First-principles data

Task: estimate the GGA-PBEsol result for SnSiO4 (C2) (+0.75% uniaxial strain along [010]).
Answer: calculated electronic band gap 2.97 eV

Task: estimate the PW91 result for PbSrHfNbO6 (F-43m).
Answer: calculated electronic band gap 0.00 eV

Q: What does GW (G0W0 from PBEsol) give for wurtzite gallium(III) nitride?
A: The calculated electronic band gap is 2.85 eV.
In experiments on it, the band gap is 3.4 eV (2H).

Task: estimate the HSE06@PBE result for rock salt potassium fluoride.
Answer: calculated electronic band gap 8.08 eV
Measurements on it find a band gap of 10.7 eV (rocksalt).

Q: What does r²SCAN give for trigonal Ta<sub>2</sub>Mo<sub>2</sub>SeTe<sub>7</sub> (#156)?
A: The calculated electronic band gap is 0.00 eV.

Q: What does LDA give for trigonal ordered In<sub>0.5</sub>Ga<sub>0.5</sub>N (#156)?
A: The calculated electronic band gap is 0.45 eV.
When In0.5Ga0.5N (alloy, wurtzite, P63mc) is measured, the band gap is 1.75 eV (film, 295 K, optical absorption).

Task: estimate the r²SCAN result for orthorhombic SnHfSi<sub>2</sub>O<sub>8</sub> (#44) (-0.8% biaxial strain in the (001) plane).
Answer: calculated electronic band gap 3.77 eV

Q: What does HSE06@PBE give for KLaHf2O6 (P4/mmm) (at 6 GPa)?
A: The calculated electronic band gap is 5.31 eV.

Task: estimate the GGA-PBE result for rhombohedral MoSn<sub>3</sub>S<sub>8</sub> (#166) (-1.2% biaxial strain in the (11-20) plane).
Answer: calculated electronic band gap 0.00 eV

Q: What does HSE03 give for a nanosheet of ZrSnS<sub>2</sub>Se<sub>2</sub>?
A: The calculated electronic band gap is 0.52 eV.

Q: What does GGA-PBEsol give for HgCd3S3Te (Cm) (remark: doubtful: the gap is so narrow that the bands may be crossed or inverted)?
A: The calculated electronic band gap is 0.05 eV.

Task: estimate the HSE06@PBE result for hexagonal bismuth tribromide (#182) (-3% biaxial strain in the (0001) plane).
Answer: calculated electronic band gap 2.44 eV

Task: estimate the r2SCAN+D3(BJ) result for rhombohedral ordered GaP<sub>0.5</sub>Sb<sub>0.5</sub> (#160) (at 8 GPa) (remark: doubtful: the gap is so narrow that the bands may be crossed or inverted).
Answer: calculated electronic band gap 0.06 eV

Q: What does PW91 give for tetragonal Co<sub>3</sub>Pt<sub>2</sub>Ni<sub>3</sub> (#115) (+2% biaxial strain in the (001) plane)?
A: The calculated electronic band gap is 0.00 eV.

Q: What does HSE06@PBE give for double perovskite LiLa<sub>2</sub>RuO<sub>6</sub> (-0.75% biaxial strain in the (010) plane)?
A: The calculated electronic band gap is 2.19 eV.

Q: What does GGA-PBEsol give for rhombohedral Li<sub>4</sub>AuCuSb<sub>2</sub> (#160) (+3% biaxial strain in the (0001) plane)?
A: The calculated electronic band gap is 0.00 eV.